Computed values

copper (Cu) [Fm-3m, no. 225], (110) surface plane, 13.9 Å film by DFT-LDA -> electron work function 4.57 eV; vs measured: work function = 4.5 eV (single crystal, (110) face, angle-resolved photoemission)
SnGe9 [R3m] by GFN1-xTB (tight binding) -> DOS near E_F (about ±0.4 eV) 0.077 states/eV per atom
BaCaS2(11-20) surface [R-3m, no. 166], 4.2 Å film by SevenNet-0+D3(BJ) (machine-learned potential) -> specific surface energy 0.76 J/m²
NiAs-type vanadium phosphide(11-20) surface, 12.4 Å film by r2SCAN meta-GGA -> DOS near E_F (about ±0.2 eV) 0.820 states/eV per atom
AlAs3Ga2InSb [Cm, no. 8] by DFT (PBE) (remark: doubtful: it includes the strain energy of another functional's geometry) -> excess enthalpy over a mechanical mixture of Cm InGa3As3Sb and Cm InAl3As3Sb 7.991 meV atom⁻¹
GeSi2(100) surface [C2/m, no. 12], 11.7 Å film, hydrogen-capped by DFT (PBEsol) -> valence band maximum below the vacuum level 4.53 eV
manganese(III) chloride (MnCl3) [P3_212, no. 153], 2D slab, 1 layer by r2SCAN+rVV10 (remark: not the ground state) -> cleavage energy 0.15 J/m²
rhombohedral perovskite lanthanum aluminate(11-20) surface, 5.4 Å film by DFT (PBEsol) -> mean NN distance 1.941 Å, height difference between the highest and lowest nuclei in the film 4.611 Å, shortest interatomic distance d_min 1.811 Å
MgO2Zn [Pmc2_1, no. 26], H_i×, 32-atom cell by DFT (PBE) -> largest host-atom relaxation distance 0.745 Å
CdMnTe2(11-20) surface [P-3m1, no. 164], 6.2 Å film by revPBE (remark: doubtful: it includes the strain energy of another functional's geometry) -> specific surface energy 0.24 J/m²
FeN2Ta(11-20) surface [P-6m2, no. 187], 4.4 Å film by DFT (PBE) -> specific surface energy 1.90 J/m²
B1 gadolinium nitride by DFT-LDA -> volume 14.6 Å³/atom; vs measured: volume = 15.62 Å³/atom (diffraction)
scandium aluminate (ScAlO3) [C2/m, no. 12], (100) surface plane, 12.5 Å film by DFT (PBEsol) (remark: doubtful: it includes the strain energy of another functional's geometry) -> specific surface energy 0.62 J/m²
W2SeTe3 [P3m1], I substituting for Te (site 3 of 3), 1 in 12 by DFT-LDA (remark: doubtful: it includes the strain energy of another functional's geometry) -> energy of substitution 0.34 eV
Ga3Ta2(100) surface [P4/m, no. 83], 22.4 Å film by PET-MAD-S 1.6 (machine-learned potential) -> specific surface energy 1.69 J/m²
AsKMgO3Zn3 [Amm2, no. 38] by DFT-LDA (remark: doubtful: it includes the strain energy of another functional's geometry) -> formation enthalpy -1.26 eV per atom
Hf3ZrN4 [Imm2], Pb substituting for Hf (site 1 of 2), 16.7% Pb by DFT-LDA -> unit-cell parameter a 3.169 Å, b 10.93 Å, lattice parameter c 5.480 Å, average of the 6 shortest interatomic distances from the doping site 2.456 Å, ΔV/V (per-atom volumes) 5.468 %
Cd3HgS4 [P-43m] by HSE06 hybrid DFT -> calculated energy band gap 1.43 eV
NaHFCl [R3m], (11-20) surface, 8.1 Å film by DFT (PBE) -> height difference between the highest and lowest nuclei in the film 6.997 Å, shortest interatomic distance d_min 1.014 Å
As2Nb3Sb2Ta [Pmm2, no. 25] by r2SCAN meta-GGA -> calculated energy gap between occupied and unoccupied states 0.000 eV
chalcopyrite BCuS2(110) surface, 3.6 Å film by DFT (PBE) -> valence band maximum below the vacuum level 5.84 eV
AuGaLi2(110) surface [F-43m, no. 216], 6.5 Å film by DFT (PBEsol) -> electron work function 3.78 eV
GdGe2Y [Amm2, no. 38] by PET-OMat-S (machine-learned potential) -> softest optical mode frequency at q = 0 (negative if unstable) 87.55 1/cm
orthorhombic lithium thiogallate, Li_S× (site 1 of 2), 32-atom cell by PBEsol+D3(BJ) -> total spin magnetic moment of the cell 0.999 Bohr magnetons, largest atomic spin magnetic moment 0.177 Bohr magnetons